Calculated properties

Measurements on YbFe2O4 (R-3m) find a = 3.44, c = 25.2 Å (298 K, powder x-ray diffraction). When YbFe$_{2}$O$_{4}$ (space group R$\bar{3}$m, rhombohedral) is calculated with r2SCAN+D3, the a is 3.432 Å and the cell length c is 24.897 Å.
We ran DFT-LDA on K$_{3}$NaSn$_{3}$Se$_{8}$ (space group P4/nbm, tetragonal) and found that its a is 7.885 Å and its cell length c is 13.492 Å.
In the lab, Rb3Ti3O(PO4)3(P2O7) (Pca21) shows a = 18.297, b = 6.304, c = 14.794 Å (orthorhombic, single crystal, 296.15 K, single-crystal XRD, on the paper's own axes). When Rb3Ti3O(PO4)3(P2O7) (space group Pca21) is calculated with HSEsol, the a is 18.247 Å, the lattice parameter b is 6.269 Å and the cell length c is 14.738 Å.
Experiment gives FeSO4·H2O (C2/c) a = 7.04, b = 7.576, c = 7.745 Å (single crystal, 113 K, single-crystal XRD, on the paper's own axes). When szomolnokite (FeSO$_{4}$·H$_{2}$O) (space group C2/c, monoclinic) is calculated with AM05, the a is 6.810 Å, the lattice parameter b is 7.866 Å, the cell length c is 7.615 Å and the β is 115.03 °.